Computed values

antiperovskite FeCo3N, under uniaxial strain of +1.2% in the [110] direction; LDA; magnetization M: 1.44 Bohr magnetons per atom
MgLa2FeSe6 in R-3, rhombohedral; r2SCAN; magnetization M: 0.41 Bohr magnetons per atom
C4H24Cl2N8NiO8Te4 in P-1, triclinic; PBEsol; magnetization M: 0.03 Bohr magnetons per atom
Mn2RuGaN in P4/mmm, tetragonal; r2SCAN; magnetization M: 1.23 Bohr magnetons per atom
Sr2FeMoS6 in Fm-3m; PBEsol; magnetization M: 0.31 Bohr magnetons per atom
Nb3Co4Ag in P3m1; PBEsol; magnetization M: 0.64 Bohr magnetons per atom
CoRuAs in F-43m, cubic; r2SCAN (remark: doubtful); magnetization M: 0.22 Bohr magnetons per atom
Ce2AgAuSn2 in P3m1, trigonal; PBEsol; magnetization M: 0.33 Bohr magnetons per atom
Rh4CoAl5 in P4/mmm, tetragonal; HSE06; magnetization M: 0.11 Bohr magnetons per atom
NpNi2Si2 in I4/mmm; rMS-RPBEl; magnetization M: 0.00 Bohr magnetons per atom
Zr3CrSe8 in P-3m1; TM; magnetization M: 0.21 Bohr magnetons per atom
CrRh4 in I4/m, tetragonal; EV93; magnetization M: 0.33 Bohr magnetons per atom
PdCo2PtGe2 in Amm2, orthorhombic; optB86b-vdW; magnetization M: 0.00 Bohr magnetons per atom
Fe8Rh3Pt2Ni3 in Amm2; r2SCAN (remark: doubtful: it relaxed to a cell whose proportions differ from the given one's by over 8%); magnetization M: 1.93 Bohr magnetons per atom
Cr2Co3 in I4/mmm, tetragonal, at 5 GPa; r2SCAN (remark: doubtful); magnetization M: 0.49 Bohr magnetons per atom
SrCuO2 in Cmcm, orthorhombic; HSE06; magnetization M: 0.25 Bohr magnetons per atom
Mn5Ga in Cmmm, orthorhombic, -0.5% equibiaxial strain in (001); PBEsol; magnetization M: 0.56 Bohr magnetons per atom
ZrRu2N in P4/nmm, on the lattice of ZrNb2N; LDA; magnetization M: 0.07 Bohr magnetons per atom
EuCuSF in P4/nmm, tetragonal; r2SCAN; magnetization M: 1.75 Bohr magnetons per atom
Ca2CoCuO4 in Immm, Immm order with 100% unlike pairs; HSEsol; magnetization M: 0.38 Bohr magnetons per atom
MnB4 in Immm, spins parallel; HSE12s; magnetization M: 0.15 Bohr magnetons per atom
MnPd in P4/mmm, tetragonal, +1% equibiaxial strain in (001); EV93 (remark: not the ground state); magnetization M: 2.22 Bohr magnetons per atom
TaCo4Cu in F-43m, +3% biaxial strain in the (001) plane; PBEsol (remark: doubtful); magnetization M: 0.48 Bohr magnetons per atom
FeGe2 in P4/mmm, tetragonal, AFM, alternating (100) planes; PBEsol; magnetization M: 0.00 Bohr magnetons per atom
RbIn2TiCl6 in R3, -0.75% biaxial strain in the (0001) plane; HSE06; magnetization M: 0.10 Bohr magnetons per atom
Sr3Fe2O4I2 in I4/mmm, tetragonal; HSEsol; magnetization M: 0.73 Bohr magnetons per atom
ordered Ba0.5Sr0.5FeO3 in P4/mmm, tetragonal, parallel spin alignment; r2SCAN; magnetization M: 0.80 Bohr magnetons per atom
W2Co3Cu in R-3m, on the lattice of Nb2Co3Cu; r2SCAN; magnetization M: 1.09 Bohr magnetons per atom
EuAu in Cmcm, orthorhombic, -0.8% equibiaxial strain in (001); r2SCAN; magnetization M: 3.65 Bohr magnetons per atom
CrPt3 in I4/mmm, spins up-up-down-down; TM; magnetization M: 0.00 Bohr magnetons per atom; vs measured: CrPt3 (Pm-3m): net moment 0.63 μB/atom (from the magnetisation, on an annealed alloy)
RuCo2NiAl4 in P4/mmm, -2.4% biaxial strain in the (100) plane; r2SCAN; magnetization M: 0.10 Bohr magnetons per atom
MnAg2 in C2/m, monoclinic, +1.5% equibiaxial strain in (010); r2SCAN; magnetization M: 0.00 Bohr magnetons per atom